CuZn (space group R3̄m, No. 166) by MACE-MPA-0 (machine-learned potential) -> volume 13.1 Å³/atom; vs experiment: CuZn (Pm-3m): volume = 12.77 Å³/atom (diffraction)
NbSTe (space group P-6m2) by PBE+D3(BJ) -> density of states at the Fermi level 1.386 states/eV per atom
HfGe₃O₈ (space group Pmmm, No. 47) by SevenNet-0 (machine-learned potential) -> volume 10.5 Å³/atom
MnZnSe₂ (space group P3m1, No. 156) by PET-OMat-S (machine-learned potential) -> volume 24.8 Å³/atom
CdMnSe₂ (space group Pm, No. 6), +3% equibiaxial strain in (100), other strain components zero by DFT-r2SCAN -> hole mass (harmonic mean over directions) 0.412 m_e, largest spin moment on one atom 4.430 μB, energy relative to the unstrained cell 16.95 meV/atom, mean in-plane stress, positive in tension 3.171 GPa
ordered W₀.₅Mo₀.₅O₃ (space group P2₁/m, No. 11), under biaxial strain of +1% in the (001) plane by PET-MAD-S 1.6 (machine-learned potential) -> volume 14.2 Å³/atom
B1 rubidium fluoride, under biaxial strain of -2% in the (110) plane by PBE+D4 -> volume 22.9 Å³/atom; vs experiment: unstrained RbF (Fm-3m): volume = 22.43 Å³/atom (diffraction)
GaGeSbTe₄ (space group I4̄m2, No. 119) by DFT-HSE06 -> calculated band gap 0.00 eV
Fe₂IrAl (space group P4/mmm, No. 123) by DFT-PBEsol (remark: doubtful) -> lattice constant c 6.977 Å
SnPtTe₄ (space group P2/m, No. 10), [010] axis strained uniaxially by +1.2% by DFT-PBE -> density of states within about 0.2 eV of the Fermi level 0.352 states/eV per atom, energy relative to the unstrained cell 0.996 meV/atom, uniaxial stress, positive in tension 0.828 GPa
WAs (space group P63mc) by PET-OMat-S (machine-learned potential) -> volume 17.7 Å³/atom
rock-salt barium monoselenide (space group Fm3̄m, No. 225) by MS2 -> energy of formation -2.22 eV/atom; vs experiment: formation enthalpy = -89 kcal/mol (298.15 K)
NiAs-type molybdenum mononitride, under biaxial strain of +0.5% in the (0001) plane by DFT-PBEsol -> strain normal to the (0001) plane -0.310 %
Fe5Co3 (space group Im-3m) by DFT-PBEsol -> volume 11.0 Å³/atom
Mg₂ScV (space group Pmmm, No. 47), alternating spin-up and spin-down (010) planes by DFT-PBE -> net moment 0.00 μB/atom
ordered In₀.₇₅Ga₀.₂₅P (space group P4̄3m, No. 215), uniaxially strained by -3.6% along [110], zero transverse strain by PET-OMat-S (machine-learned potential) -> lowest optical phonon at the zone centre (negative if imaginary) 60.36 cm⁻¹